compound	symmetry	case	theory	remark	result	experiment
tetragonal EuO4V	I41/amd	-	HSE06+D3	-	spin magnetic moment μS on the europium atom 5.89 μB	-
Cl5Ta	C2/m	-	r2SCAN+rVV10	-	formation energy per atom -1.65 eV atom⁻¹	formation enthalpy = -856 kJ/mol
zircon-type LuVO4	I41/amd	-	SCAN	-	formation energy per atom -3.26 eV atom⁻¹	-
CdSb-type AsZn	-	structure from r2SCAN relaxation	QSGW with the vertex	-	calculated minimum vertical gap between the valence and conduction bands 1.38 eV	-
zinc-blende AlP	F-43m	-	OFR2	-	calculated minimum vertical gap between the valence and conduction bands 3.43 eV	smallest direct gap = 3.62 eV (experimental value from Madelung's handbook)
Tl	P63/mmc	-	rev-vdW-DF2	-	atomic volume 30.1 Å3/atom	volume = 28.57 Å³/atom (297 K, diffraction)
GeS3Sn	P21/c	structure relaxed with r2SCAN+rVV10	B3LYP	it relaxed far from the starting structure	calculated minimum vertical gap between the valence and conduction bands 2.79 eV	band gap = 2.23 eV
SnP2S6	R3	-	PBE0	-	atomic volume 26.1 Å3/atom	-
B1 INa	-	-	rVV10	-	elastic stiffness coefficient c33 38.2 GPa; elastic stiffness coefficient c44 7.4 GPa; elastic stiffness coefficient c66 7.4 GPa	C44 = 7.42 GPa (NaCl type, single crystal, 298 K)
CGeTi2 MAX phase	P63/mmc	-	r2SCAN, Reuss's bound at 300 K	-	bulk modulus K 159 GPa	bulk modulus = 211 GPa (MAX phase)
C14 Al2Zr	P63/mmc	-	r2SCAN+D4	-	formation energy per atom -0.61 eV atom⁻¹	formation enthalpy = -40.8 kcal/mol (298 K)
hexagonal CrH	P63/mmc	-	BLYP	-	bulk modulus K 225 GPa	bulk modulus = 248 GPa (298 K, DAC XRD compression)